Q: What does vdW-DF-cx give for Pt2Pd2GeSi3 (space group Pm) (-2.4% biaxial strain in the (001) plane)?
A: The electronic density of states near the Fermi level (within about 0.2 eV) is 0.303 states/eV per atom.

Task: estimate the PBE result for ordered ZnS0.75Se0.25 (space group P3m1) (at 1.5 GPa).
Answer: calculated Eg^dir 1.717 eV

Q: What does PBEsol give for WSiC2 (space group P3m1) (+1.5% biaxial strain in the (0001) plane)?
A: The cell volume per atom is 11.7 Å3/atom.

Q: What does MACE-MPA-0+D3(BJ) (machine-learned potential) give for CdMgS5Zn3 (space group R3m)?
A: The cell volume per atom is 21.1 Å3/atom.

Q: What does PBEsol give for C7Ta5Zr2 (space group C2/m) (-1.6% uniaxial strain along [001])?
A: The unit-cell parameter a is 10.59 angstrom, the b-axis lattice constant is 3.191 angstrom, the cell parameter along the c axis is 9.384 angstrom, the crystallographic density Dx is 12.33 g/cm^3, the mean nearest-neighbour distance is 2.212 angstrom and the shortest Zr–neighbor distance in the first coordination shell is 2.238 angstrom.

In the lab, GeS (Pnma) shows a volume of 20.48 Å³/atom (diffraction).
Q: What does r2SCAN+rVV10 give for orthorhombic GeS?
A: The cell volume per atom is 21.2 Å3/atom.

Task: estimate the MACE-MPA-0 (machine-learned potential) result for YNbO4 (space group Cmmm).
Answer: wavenumber of the lowest-lying optical phonon at the Brillouin zone centre (negative if imaginary) -211.2 1/cm

Q: What does PET-OMat-S (machine-learned potential) give for CoGe7Ni7Si (space group Cm)?
A: The wavenumber of the lowest-lying optical phonon at the Brillouin zone centre (negative if imaginary) is 67.12 1/cm.